Simulation summary

Formula, Symmetry, System, Functional, Remark, Result, expt.
NbAsO5, No. 129, uniaxially strained by +1% along [110], DFT-PBE, -, calculated Eg 3.13 eV, -
Al2AsBi, No. 156, -, DFT-PBE, -, V/N 28.1 Å^3/atom, -
perovskite KZnF3, -, uniaxially strained by -1% along [001], PBE+D3, doubtful, hole conductivity effective mass (directional harmonic mean) 1.112 m_0, -
Al2InGaO6 (aluminum indium gallium oxide), No. 187, -, DFT-PBEsol, -, ΔHf -2.10 eV per atom, -
L12 TiNi3, Pm-3m, -, DFT-PBE, doubtful, density of states within about 0.2 eV of the Fermi energy 0.228 states/eV per atom, -
ZrRu3Si2Ge2, No. 6, -, DFT-r2SCAN, -, ΔHf -0.36 eV per atom, -
CsHgBr3 (cesium mercury bromide), No. 221, -, DFT-r2SCAN, -, V/N 35.3 Å^3/atom, volume 38.42 Å³/atom (diffraction)
ε-FeSi, P213, -1% biaxial strain in the (111) plane, SevenNet-l3i5 (machine-learned potential), -, total energy per atom referenced to zero strain 2.282 meV per atom; mean in-plane stress σ∥ (positive = tensile) -3.363 GPa, -
Al3PBiSb, No. 156, -, SCAN, -, V/N 27.0 Å^3/atom, -
HfTa4C5 (hafnium tantalum carbide), No. 166, (0001)-plane biaxial strain: +0.5%, DFT-r2SCAN, -, density of states within about 0.2 eV of the Fermi energy 0.256 states/eV per atom, -
LaMn6Ge4P2, No. 63, -, DFT-PBE, -, V/N 14.6 Å^3/atom, -
AgBF4, No. 63, -, PBEsol+U, -, V/N 13.2 Å^3/atom, AgBF4 (Pnma): volume 12.09 Å³/atom (diffraction)
WMoO4 (tungsten molybdenum oxide), No. 14, -, LAK, doubtful: it includes the strain energy of another functional's geometry, ΔHf -2.09 eV per atom, -
Co2NiCu, R3m, -, DFT-PBEsol, -, a 2.459 Å; unit-cell parameter c 24.25 Å; mass density 9.415 g/cm^3; ⟨dNN⟩ 2.427 Å, -
CuPt-ordered InAlP2, R3m, "-4.5% biaxial strain in the (0001) plane, other dimensions held", DFT-PBE, without LO-TO splitting, highest Γ-point phonon frequency 449 cm-1, -
TlFeO3 (thallium iron oxide), No. 167, (10-10)-plane biaxial strain: -1%, DFT-PBE, -, V/N 11.2 Å^3/atom, unstrained TlFeO3 (Pnma): volume 11.28 Å³/atom (diffraction)